Measurements on SiC (R3m) find a volume of 10.36 Å³/atom (diffraction). At the DFT-HSE06 level, SiC [I4cm] shows an average volume per atom of 11.5 Å^3/atom.
At the r2SCAN+U+rVV10 level, TiNbV<sub>2</sub>O<sub>9</sub>Cl [P4/n] shows an average volume per atom of 14.0 Å^3/atom.
Experiment gives CdTiO3 (Pna21) a volume of 11.03 Å³/atom (diffraction). At the DFT-r2SCAN level, CdTiO<sub>3</sub> [R3c] shows an average volume per atom of 11.3 Å^3/atom.
According to DFT-r2SCAN, K4Pd2GeSi9S24 [P4/n] has an average volume per atom of 27.1 Å^3/atom.
At the r2SCAN+rVV10 level, Hf<sub>2</sub>CS<sub>2</sub> [P-3m1] shows an average volume per atom of 17.9 Å^3/atom.
When PoO2 (Fm-3m) is measured, the volume is 14.93 Å³/atom (diffraction). At the DFT-r2SCAN level, PoO<sub>2</sub> [Fm-3m] shows an average volume per atom of 13.5 Å^3/atom.
At the r2SCAN+rVV10 level, BaNi2Ge2 [I4/mmm] shows an average volume per atom of 19.9 Å^3/atom.
As measured, BaB2O4 (R3c) has a volume of 13.75 Å³/atom (98 K, diffraction). At the r2SCAN+rVV10 level, BaB<sub>2</sub>O<sub>4</sub> [P2<sub>1</sub>/c] shows an average volume per atom of 11.7 Å^3/atom.
Measurements on WS2 (R3m) find a volume of 17.74 Å³/atom (diffraction). According to vdW-DF3-opt2, 3R-WS<sub>2</sub> has an average volume per atom of 17.9 Å^3/atom.
Measurements on ThOTe (P4/nmm) find a volume of 21.27 Å³/atom (100 K, diffraction). According to r2SCAN+rVV10, ThOTe [P4/nmm] has an average volume per atom of 21.7 Å^3/atom.
In experiments on Sn (I41/amd), the volume is 27.06 Å³/atom (298 K, diffraction). According to r2SCAN+rVV10, simple hexagonal Sn has an average volume per atom of 27.0 Å^3/atom.
According to B3LYP, CuAlTeS [Cc] has an average volume per atom of 23.8 Å^3/atom.
At the DFT-PBEsol level, CaZr20Nb6N27 [Fm-3m] shows an average volume per atom of 11.5 Å^3/atom.
At the DFT-r2SCAN level, Li<sub>32</sub>Hf<sub>16</sub>AsN<sub>31</sub> [P3m1] shows an average volume per atom of 10.1 Å^3/atom.
According to DFT-HSE06, CaHf(CN2)3 [R3c] has an average volume per atom of 15.3 Å^3/atom.
According to HSE06+D3, CsK<sub>2</sub>Sb [P-3m1] has an average volume per atom of 42.9 Å^3/atom.